NaMnAs (P4/nmm)
functional: DFT (PBE)
maximum site-projected spin moment: 3.429 Bohr magnetons
observed: ordered moment = 4.01 μB (powder, for Mn, 14 K, neutron diffraction)

CsNiCl₃ (P6₃/mmc)
functional: DFT-LDA
maximum site-projected spin moment: 1.400 Bohr magnetons
observed: ordered moment = 1.04 μB (for Ni, neutron scattering)

Mn3CuIn10 (P63/mmc)
functional: DFT (PBE)
maximum site-projected spin moment: 3.410 Bohr magnetons

K₆MnTe₄ (P6₃mc), ferromagnetic
functional: HSEsol
maximum site-projected spin moment: 4.430 Bohr magnetons

PrSmO3 (P3m1)
functional: r2SCAN meta-GGA
maximum site-projected spin moment: 5.071 Bohr magnetons

K₄Mn₃O₆ (P1̄)
functional: PBE+U
maximum site-projected spin moment: 3.710 Bohr magnetons

NiMn₂SnO₆ (R3), +1.5% (0001) biaxial strain
functional: HSE03
maximum site-projected spin moment: 4.368 Bohr magnetons

KVO₃ (Pbcm)
functional: PBE+U
maximum site-projected spin moment: 0.000 Bohr magnetons

Ni₂ZnSn₆ (P4/mbm)
functional: DFT (PBE)
maximum site-projected spin moment: 0.000 Bohr magnetons

Mn₆Ag₃O₁₃ (C2/m)
functional: r2SCAN meta-GGA
maximum site-projected spin moment: 3.560 Bohr magnetons

Ba₂SrMn₃O₉ (P6₃/mmc)
functional: r2SCAN meta-GGA
maximum site-projected spin moment: 2.770 Bohr magnetons

MnHg₂VF₁₀ (P2₁/c)
functional: PBE+U
maximum site-projected spin moment: 3.860 Bohr magnetons

Zn₃Cr₄O₆F₆ (I4̄3m)
functional: PBE+U
maximum site-projected spin moment: 3.060 Bohr magnetons

Ti3VO8 (Cmmm), +1.2% biaxial strain in the (100) plane
functional: DFT (PBEsol)
maximum site-projected spin moment: 0.837 Bohr magnetons
E(ε) − E(0): 5.032 meV atom⁻¹
mean in-plane stress σ∥ (positive = tensile): 6.806 GPa

MnTi2SnO6 (R3), +2% biaxial strain in the (0001) plane, other dimensions held
functional: DFT (PBEsol)
maximum site-projected spin moment: 4.308 Bohr magnetons
E(ε) − E(0): 9.637 meV atom⁻¹
mean in-plane stress σ∥ (positive = tensile): 7.004 GPa

NiPO₄ (P3₁21)
functional: B3LYP
maximum site-projected spin moment: 2.058 Bohr magnetons

zircon GdVO₄, -1% (110) biaxial strain
functional: DFT (PBE)
maximum site-projected spin moment: 6.778 Bohr magnetons
E(ε) − E(0): 1.580 meV atom⁻¹
mean in-plane stress σ∥ (positive = tensile): -1.681 GPa

TlMn₃Fe₄O₁₂ (C2/m)
functional: r2SCAN meta-GGA
maximum site-projected spin moment: 4.060 Bohr magnetons

RbNa₂FeO₃ (Pnma)
functional: PBE+U
maximum site-projected spin moment: 4.100 Bohr magnetons

Rh₃FeO₆ (Cmmm)
functional: r2SCAN meta-GGA
maximum site-projected spin moment: 3.930 Bohr magnetons

Sb₂V₄O₁₁ (C2/m)
functional: r2SCAN meta-GGA
maximum site-projected spin moment: 1.160 Bohr magnetons

CoVCrO₄ (Imma)
functional: r2SCAN meta-GGA
maximum site-projected spin moment: 2.890 Bohr magnetons

YFe₂Co (R3̄m)
functional: DFT (PBE)
maximum site-projected spin moment: 2.360 Bohr magnetons

Li₃AgMn₂F₁₂ (P3̄)
functional: PBE+U
maximum site-projected spin moment: 3.040 Bohr magnetons